According to DFT-r2SCAN, neutral antisite gallium on the zinc sublattice (GaZn) in Ga2Sc3Zn (P4/mmm) (relative to the pure elements, supercell of 24 atoms) has a formation energy of -0.5 eV. Experimentally, CaZrO3 (Pnma) has a volume of 12.87 Å³/atom (diffraction). At the DFT-PBEsol level, orthorhombic calcium zirconate shows a volume of 13 Å³ per atom. At the PBEsol+D3(BJ) level, Ga3In5S2Se4Te2 (Pm) shows a theoretical band gap of 0.6 eV. At the DFT-r2SCAN level, neutral antisite aluminum on the cobalt sublattice (AlCo) in Al2Co (P4/mmm) (24-atom supercell, Al-rich conditions) shows a formation energy of 1.3 eV. According to DFT-PBEsol, the (110) surface plane of Ge2HfZr (Pmc2_1) (t_film = 9.4 Å) has a density of states within about 0.2 eV of the Fermi level of 0.604 states/eV per atom. According to DFT (LDA), the (10-10) surface plane of Ba7CaSr4 (P-3m1) (t_film = 17.5 Å) has a work function of 0.8 eV. According to DFT-r2SCAN, SSe4Sn5 (I4/mmm) has a formation energy of -0.4 eV per atom. At the DFT-PBEsol level, the (110) surface plane of MoRh2Zn (P4/mmm) (t_film = 3.9 Å) shows a work function of 4.8 eV. At the DFT-PBEsol level, Ca2In4NO7 (P1) (distant dopant pair) shows a lattice constant a of 5.606 Å, a lattice constant b of 6.459 Å, a lattice constant c of 10.76 Å and a shortest distance between the two N atoms of 4.242 Å. At the r2SCAN+SOC level, C4SiTiW2 (P3m1) shows a theoretical band gap of 0.0 eV. According to HSE12s+SOC, the (110) surface plane of AgRuScY (P4mm) (t_film = 4.7 Å) has a density of states within about 0.2 eV of the Fermi level of 0.636 states/eV per atom. At the DFT-r2SCAN level, a neutral Te interstitial in Y6AlTe2 (P-62m) (27-atom cell) shows a largest shift of a host atom of 1.182 Å. According to HISS, the (110) surface plane of AuNbRh (I4mm) (t_film = 4.7 Å) has a theoretical band gap of 0.0 eV. At the BEEF-vdW level, a substitutional platinum impurity at the copper site (PtCu) in AgCu2Ga2 (P4/mbm) (site fraction 1/12) (remark: doubtful: it includes the strain energy of another functional's geometry) shows a substitution energy of -1.1 eV. According to DFT-r2SCAN, Zn substituting for Ni in LaZr2NiN4 (Cmcm) (1 in 4) has a substitution energy of -0.2 eV. According to DFT-r2SCAN, the (001) surface plane of Ir2MgO6 (P4_2/mnm) (t_film = 18.5 Å) has a surface energy of 2.4 J/m². At the DFT-HSE06 level, a neutral O interstitial in ZnIn2 (Fm-3m) (24-atom cell) (remark: doubtful) shows a density of states within about 0.4 eV of the Fermi level of 0.289 states/eV per atom. At the rev-vdW-DF2 level, the (110) surface plane of CaNbRh2 (P4/mmm) (t_film = 8.9 Å) shows a work function of 3.8 eV. According to MS1, Ir substituting for Pt in FePtSb6 (C2/m) (1 in 4) (remark: doubtful: the moment doesn't fit the electron count, so bands are partly filled on this k-mesh) has a net spin moment of the cell of 0.749 μB and a largest spin moment on one atom of 0.504 μB. At the DFT-HSE06 level, Cs3RbOBr2 (Immm) shows a mean distance from Cs to its nearest neighbour of 2.820 Å. At the r2SCAN+D3(BJ) level, HfS4Se8Sn2Zr3 (Cm) shows a volume of 25 Å³ per atom. According to MS-PBEl, A15 GaNb3 has a density of states within about 0.4 eV of the Fermi level of 1.226 states/eV per atom. According to DFT-PBEsol, a neutral vacancy on the platinum sublattice (VPt) (site 2 of 2) in Fe2Pt3 (Fdd2) (30-atom supercell, Pt-rich conditions) has a formation energy of 1.8 eV. According to DFT-r2SCAN, Ca2IrCuN (P4/mmm) has a lattice constant a of 4.980 Å and a lattice constant c of 3.751 Å.